First-principles data

Xe [P63/mmc], P = 8 GPa | HSE06+D3 | lattice parameter a 3.743 Å | lattice constant c 6.116 Å | density 5.877 g/cm3 | average nearest-neighbor distance 3.743 Å | avg. NN distance at the Xe site (12 neighbors) 3.744 Å [experiment: Xe (solid, Fm-3m) at ambient pressure: density = 3.77 g/cm³ (solidified gas)]
COS [R3m], at 4 GPa | HSE06+D3 | lattice parameter a 5.584 Å | lattice constant c 5.558 Å | density 1.994 g/cm3 | average nearest-neighbor distance 1.287 Å | shortest bond length from S to its first coordination sphere 1.540 Å | distance from S to its farthest first-shell neighbor 1.540 Å [experiment: COS (F0_2, R3m) at ambient pressure: a = 6.21, c = 5.87 Å (below 135 K)]
Co4TaTi3 [R-3m] | PBEsol | lattice parameter a 4.106 Å | lattice constant c 21.16 Å | density 9.034 g/cm3 | average nearest-neighbor distance 2.466 Å
AgMg4Pd2Rh [R-3m], ε_biax = +2% in the (0001) plane | r2SCAN | lattice parameter a 4.569 Å | lattice constant c 21.71 Å | density 6.610 g/cm3 | average nearest-neighbor distance 2.667 Å | shortest bond length from Ag to its first coordination sphere 2.802 Å | distance from Ag to its farthest first-shell neighbor 3.177 Å
PdNiSn2 [P4mm], +1.5% biaxial strain in the (001) plane | r2SCAN | lattice parameter a 3.715 Å | lattice constant c 5.324 Å | density 9.100 g/cm3 | average nearest-neighbor distance 2.621 Å | shortest bond length from Ni to its first coordination sphere 2.651 Å | distance from Ni to its farthest first-shell neighbor 2.749 Å
Ruddlesden-Popper Ba2ZrO4 [I4/mmm], +3% uniaxial strain along [001] | HSE06 | lattice parameter a 4.158 Å | lattice constant c 13.82 Å | density 5.973 g/cm3 | average nearest-neighbor distance 2.284 Å | shortest bond length from O to its first coordination sphere 2.079 Å | distance from O to its farthest first-shell neighbor 2.139 Å [experiment: unstrained Ba2ZrO4 (I4/mmm): a = 4.205, c = 13.587 Å (diffraction)]
MgCd3S2Se2 [R3m], +1% biaxial strain in the (0001) plane | HSE06 | lattice parameter a 3.938 Å | lattice constant c 37.95 Å | density 5.705 g/cm3 | average nearest-neighbor distance 2.747 Å | shortest bond length from Mg to its first coordination sphere 2.670 Å | distance from Mg to its farthest first-shell neighbor 2.755 Å
CsAgBr2I [I4/mmm] | r2SCAN | lattice parameter a 7.780 Å | lattice constant c 11.45 Å | density 5.055 g/cm3 | average nearest-neighbor distance 2.946 Å
La2Mo4O15 [P21/c], ε_biax = -0.5% in the (001) plane | r2SCAN | lattice parameter a 9.028 Å | lattice constant b 12.74 Å | lattice constant c 13.99 Å | density 4.861 g/cm3 | average nearest-neighbor distance 1.818 Å | shortest bond length from Mo to its first coordination sphere 1.710 Å [experiment: La2Mo4O15 (P21/c): a = 9.036 Å (X-ray and neutron powder diffraction, on the paper's own axes)]
Al3BInN5 [Cm] | HSE06 | lattice parameter a 10.08 Å | lattice constant b 3.058 Å | lattice constant c 7.542 Å | density 4.505 g/cm3 | average nearest-neighbor distance 1.791 Å | interaxial angle β in the conventional cell 118.7 °
Co2HfSi2 [I4/mmm], +2% uniaxial strain parallel to [110] | r2SCAN | lattice parameter a 3.731 Å | lattice constant c 9.493 Å | density 8.863 g/cm3 | average nearest-neighbor distance 2.351 Å | shortest bond length from Co to its first coordination sphere 2.225 Å | distance from Co to its farthest first-shell neighbor 2.225 Å
As3BIn4Sb2 [Cm], ε_biax = +2% in the (001) plane | r2SCAN | lattice parameter a 14.42 Å | lattice constant b 4.316 Å | lattice constant c 10.40 Å | density 5.551 g/cm3 | average nearest-neighbor distance 2.488 Å | shortest bond length from Sb to its first coordination sphere 2.335 Å
post-aragonite CCaO3 [Pmmn] | r2SCAN | lattice parameter a 4.947 Å | lattice constant b 4.952 Å | lattice constant c 4.307 Å | density 3.150 g/cm3 | average nearest-neighbor distance 1.521 Å | shortest bond length from C to its first coordination sphere 1.282 Å [experiment: CCaO3 (calcite, R-3c): density = 2.71 g/cm³ (at STP)]
Mo3Ta3W2 [Pmmm], ε_biax = +1% in the (001) plane | r2SCAN | lattice parameter a 4.571 Å | lattice constant b 4.591 Å | lattice constant c 6.374 Å | density 14.88 g/cm3 | average nearest-neighbor distance 2.781 Å | shortest bond length from Mo to its first coordination sphere 2.774 Å
GeHf2O8Si [I-4] | r2SCAN | lattice parameter a 4.780 Å | lattice constant c 10.45 Å | density 8.147 g/cm3 | average nearest-neighbor distance 1.781 Å
Cd2MgTe7Zn4 [R3m] | r2SCAN | lattice parameter a 4.438 Å | lattice constant c 76.69 Å | density 5.347 g/cm3 | average nearest-neighbor distance 2.684 Å | shortest bond length from Te to its first coordination sphere 2.644 Å | distance from Te to its farthest first-shell neighbor 2.826 Å